compound	symmetry	case	method	remark	calculated G₀W₀ gap [eV]	experiment
triclinic LiC5O4NH8	P1, no. 1	-	G₀W₀@r2SCAN	-	8.85	-
monoclinic Sr2GeO4 (strontium orthogermanate)	P2_1/c, no. 14	-	G₀W₀@r2SCAN	-	6.50	-
orthorhombic LaBiO2I2	Pmma, no. 51	-	G₀W₀@r2SCAN	-	4.12	-
AgZnGaTe3	I-42d	-	G₀W₀@r2SCAN	-	1.51	-
NaGeNbO5	P21/c	-	G₀W₀@r2SCAN	-	5.58	-
triclinic CaNbO4	P-1, no. 2	-	G₀W₀@r2SCAN	-	5.32	-
monoclinic Na2Lu2B2TeO10	P2_1/c, no. 14	-	G₀W₀@r2SCAN	-	6.20	-
CdGaAsS	R3m	-	G₀W₀@r2SCAN	-	1.64	-
tetragonal ZnGa2S4 (zinc gallium sulfide)	P-42m, no. 111	-	G₀W₀@r2SCAN	-	3.71	-
SrSeO4	P21/c	-	G₀W₀@r2SCAN	-	7.35	-
Ca2In2S5	P-3m1	-	G₀W₀@r2SCAN	-	2.19	-
magnesium metasilicate post-perovskite	Cmcm, no. 63	-	G₀W₀@r2SCAN	-	8.62	MgSiO3 (enstatite, Pbca): band gap 8.8 eV (300 K, normal-incidence specular reflectance)
triclinic Mg4TiN4	P-1, no. 2	-	G₀W₀@r2SCAN	-	3.02	-
olivine-type cadmium orthogermanate	Pnma, no. 62	-	G₀W₀@r2SCAN	-	3.25	band gap 3.15 eV (indirect)
cubic SrNb2O6 (strontium metaniobate)	Pm-3, no. 200	-	G₀W₀@r2SCAN	-	2.98	SrNb2O6 (P21/c): band gap 4.18 eV (powder, UV-vis diffuse reflectance absorption edge)
Ba2MgUO6	Fm-3m	-	G₀W₀@r2SCAN	-	5.09	-
cubic Rb3PSe4	I-43m, no. 217	-	G₀W₀@r2SCAN	-	3.76	-
rhombohedral ZnPdF6	R-3, no. 148	-	G₀W₀@r2SCAN	-	4.63	-
xenotime-type dysprosium orthoarsenate	-	-	G₀W₀@r2SCAN	4f levels left out	7.18	-
zincblende magnesium selenide	-	-	G₀W₀@r2SCAN	-	4.63	band gap 4.0 eV (zincblende)
cubic Zn4TeS3	P-43m, no. 215	against: ZnTe	G₀W₀@r2SCAN	-	2.64	-
monoclinic Y2O3	C2/m	-	G₀W₀@r2SCAN	-	6.27	Y2O3 (Ia-3): band gap 5.6 eV (approximate)
Pb3Bi2Te6	R-3m	-	G₀W₀@r2SCAN	-	1.10	-
rhombohedral Mg3MoO6	R3, no. 146	-	G₀W₀@r2SCAN	-	4.40	-
pyrite-type GeN2	-	-	G₀W₀@r2SCAN	-	4.05	-
monoclinic CdGa4Sb4Se	Cm, no. 8	-	G₀W₀@r2SCAN	-	0.80	-
trigonal Nb3TeI3Cl4	P3m1, no. 156	-	G₀W₀@r2SCAN	-	1.51	-
trigonal Bi4GeS7	P-3m1, no. 164	-	G₀W₀@r2SCAN	-	1.12	-
tetragonal Bi4Ti3O12 (BIT)	I4/mmm, no. 139	-	G₀W₀@r2SCAN	-	2.75	Bi4Ti3O12 (phase not stated): band gap 3.1 eV
shannonite (dilead oxide carbonate)	-	-	G₀W₀@r2SCAN	-	5.11	-
SrCaPb	Pnma	atoms: as cut, against: Si	G₀W₀@r2SCAN	-	0.72	-
monoclinic Ba2Bi2O5	P2_1/c, no. 14	-	G₀W₀@r2SCAN	-	3.21	-